DFT results

Zr2IrPdNi4Si8 in Pm by PBE (remark: doubtful: it includes the strain energy of another functional's geometry) -> ΔE$_{f}$ -0.50 eV/atom
anti-rutile Ti$_{2}$N by rVV10 -> ΔE$_{f}$ -1.33 eV/atom [lab value: formation enthalpy -1.373 eV/atom (handbook value quoted as experimental)]
ferroelectric LiTaO$_{3}$ in R3c by SevenNet-0 (machine-learned potential) -> ΔE$_{f}$ -2.75 eV/atom [lab value: formation enthalpy -1419.2 kJ/mol (hexagonal, 298 K)]
monoclinic GePbSi$_{2}$C$_{3}$Sn in Pm by MACE-MPA-0 (machine-learned potential) -> ΔE$_{f}$ 0.54 eV/atom